With r2SCAN+rVV10, we obtain for VTa [R-3m] a density of states within about 0.2 eV of the Fermi level of 1.638 states/eV per atom and a mean Fermi velocity of 3.799 10⁵ m/s.
With r²SCAN, we obtain for hexagonal BiSbTe4 [P-6m2, hexagonal] a density of states within about 0.2 eV of the Fermi level of 0.660 states/eV per atom.
With r²SCAN, we obtain for rhombohedral NiPt [R-3m, rhombohedral] a density of states within about 0.2 eV of the Fermi level of 0.648 states/eV per atom, a mean Fermi velocity of 5.397 10⁵ m/s, a spin polarisation near the Fermi level of -46.93 % and a largest spin moment on one atom of 0.937 μB. Experimentally, Ni0.5Pt0.5 (alloy, Fm-3m) has an ordered moment of 0.28 μB (for Ni, magnetic diffuse neutron scattering).
With r2SCAN+D4, we obtain for NaCl-type HgS a density of states within about 0.2 eV of the Fermi level of 0.398 states/eV per atom and a mean Fermi velocity of 5.361 10⁵ m/s.
Calculations on trigonal Ge2SbGaTe5 [P3m1, trigonal] ((0001) biaxial strain, ε∥ = +1.5%, ε⊥ = 0) with revPBE yield a density of states within about 0.2 eV of the Fermi level of 0.256 states/eV per atom.
Calculations on trigonal LiAuSn2 [P-3m1, trigonal] with LDA yield a density of states within about 0.2 eV of the Fermi level of 0.350 states/eV per atom and a mean Fermi velocity of 9.646 10⁵ m/s.
With LDA, we obtain for a sheet of Ge2S2TeSe (-1.6% biaxial strain in its plane) a density of states within about 0.2 eV of the Fermi level of 0.333 states/eV per atom, an energy relative to the unstrained cell of 6.921 meV/atom and a mean in-plane stress, positive in tension of -1.802 N/m.
Calculations on YCrGe3 [P63/mmc] (no spin) with r²SCAN yield a density of states within about 0.2 eV of the Fermi level of 0.608 states/eV per atom.
Calculations on trigonal Zr2HfC3 [P-3m1, trigonal] (at the lattice parameters of Zr2TiC3) with r2SCAN+rVV10 yield a density of states within about 0.2 eV of the Fermi level of 0.126 states/eV per atom.
With rSCAN, we obtain for Cu3Au-type Ag3Au a density of states within about 0.2 eV of the Fermi level of 0.247 states/eV per atom.
Calculations on rhombohedral In2PBi [R3m, rhombohedral] with GGA-PBEsol yield a density of states within about 0.2 eV of the Fermi level of 0.167 states/eV per atom and a mean Fermi velocity of 3.939 10⁵ m/s.
Calculations on delta-ZrH2 [Fm-3m] with GGA-PBE yield a density of states within about 0.2 eV of the Fermi level of 0.469 states/eV per atom and a mean Fermi velocity of 2.558 10⁵ m/s.